Simulation summary

Q: What does DFT (r2SCAN) give for GaNbNiRu (I-4m2)?
A: The formation energy is -0.40 eV per atom.

Q: What does r²SCAN+U give for F5PuSr (C2/c)?
A: The formation energy is -4.18 eV per atom.

Q: What does r²SCAN+rVV10 shifted to the HSE06 gap give for C4H8BNaO4 (C2/c)?
A: The onset of direct absorption at 1 per μm is 7.08 eV, the calculated onset above band gap is 0.91 eV, the onset of direct absorption at 10 per μm is 8.06 eV, the direct absorption at 589 nm is 0.00 per μm and the efficiency of an ideal solar cell 0.5 μm thick by direct absorption is 0.0 %.

Task: estimate the DFT (r2SCAN) result for CaLa2Co9 (R-3m).
Answer: states at the Fermi level 0.70 per eV per atom

Task: estimate the DFT (r2SCAN) result for CuSn6Sr (P4/mmm).
Answer: reflectance (450 nm) 67 %, reflectance (550 nm) 69 %, reflectance (633 nm) 71 % and reflectance (650 nm) 71 %

Q: What does DFT (r2SCAN) give for Co2SnZr (P63/mmc)?
A: The volume is 16.2 Å³ per atom.
In the lab, Co2SnZr (Fm-3m) shows a volume of 15.13 Å³/atom (diffraction).

Task: estimate the DFT (r2SCAN) result for Ba2H4Ni (C2/c).
Answer: mean Bader basin volume (Ba) 29.6 Å³, mean Bader basin volume (Ni) 18.7 Å³ and mean Bader basin volume (H) 11.5 Å³

Task: estimate the r²SCAN shifted to the HSE06 gap + SOC result for bismuth disulfide (P21).
Answer: refractive index at 589 nm (along b) 4.12, refractive index at 589 nm (along a) 4.50 and refractive index at 589 nm (perpendicular to the ab plane) 4.60

Q: What does r²SCAN+U give for B2BiMnO6 (P-1)?
A: The electrons per atom (filled shells, Bi 6s) is 1.9, the band centre from the valence band top (filled shells, Bi 6s) is -8.92 eV, the electrons per atom (filled shells, Bi 6p) is 1.2, the band centre from the valence band top (filled shells, Bi 6p) is -4.98 eV, the electrons per atom (filled shells, Mn 3d) is 4.9 and the band centre from the valence band top (filled shells, Mn 3d) is -3.99 eV.

Task: estimate the r²SCAN+rVV10 shifted to the HSE06 gap result for ordered Cs0.5Na0.5PbCl3 (R3).
Answer: refractive index at long wavelengths 1.89, electronic permittivity 3.55, refractive index at 589 nm 1.95, birefringence at long wavelengths 0.004, birefringence at 589 nm 0.008 and Abbe number 18

Q: What does DFT (r2SCAN) give for Nd2As4O9 (P-1)?
A: The volume is 15.9 Å³ per atom.

Task: estimate the hybrid DFT (HSE06) result for ClF8Sb (P-1).
Answer: calculated band gap 5.43 eV